Calculated properties

MnNi2Zn (Pmmm) was studied in DFT-PBE, where its atomic volume equals 12.2 A^3/atom. Within MACE-MPA-0 (machine-learned potential), GaSn$_{11}$ (Cm, no. 8) (-1.6% biaxial strain in the (001) plane) is found to have an atomic volume of 27.2 A^3/atom. Within GW (G₀W₀@PBE), YLiOSe (P3m1, no. 156) is found to have a theoretical band gap of 3.02 eV. Within DFT-PBE, Ba$_2$ZrPbO$_6$ (Fm$\bar{3}$m, no. 225) (-1.5% biaxial strain in the (111) plane) is found to have a theoretical band gap of 2.44 eV. TaNb (R$\bar{3}$m, no. 166) was studied in DFT (r2SCAN) (remark: doubtful: it includes the strain energy of another functional's geometry), where its formation energy equals 0.29 eV atom⁻¹. InGaS2 (P-6m2) was studied in GW (G₀W₀@PBE), where its theoretical minimum direct energy gap equals 1.777 eV. wurtzite aluminum nitride (-2% uniaxial strain along [0001]) was studied in GLLB-SC, where its electron band mass equals 0.32 m0. Within rev-vdW-DF2, GeSb$_2$SeTe$_3$ (R3m, no. 160) is found to have a formation energy of -0.14 eV atom⁻¹. Within PET-OMat-S (machine-learned potential), Fe$_2$PtNi$_5$ (P4/mmm, no. 123) is found to have a formation energy of -0.12 eV atom⁻¹. Experiment gives unstrained InS (Pnnm) a highest zone-centre phonon of 317.6 cm⁻¹ (single crystal, 300 K, Raman scattering). Within CHGNet 0.3.0+D3(BJ) (machine-learned potential), indium monosulfide (C2/m, no. 12) (+3% biaxial strain in the (010) plane) (remark: doubtful: it relaxed to a cell whose proportions differ from the given one's by over 8%; without LO-TO splitting) is found to have a highest optical phonon frequency at Γ of 167 cm^-1. NiCu$_2$Zn (P4/mmm, no. 123) (+1.6% biaxial strain in the (001) plane) was studied in DFT-PBEsol, where its strain perpendicular to the (001) plane equals -1.978 %. Within DFT (r2SCAN), wurtzite GaSb (P63mc) (-1% biaxial strain in the (0001) plane) is found to have a lowest q = 0 optical phonon frequency ν$_{opt}$ (minus sign if imaginary) of 42.38 cm^-1.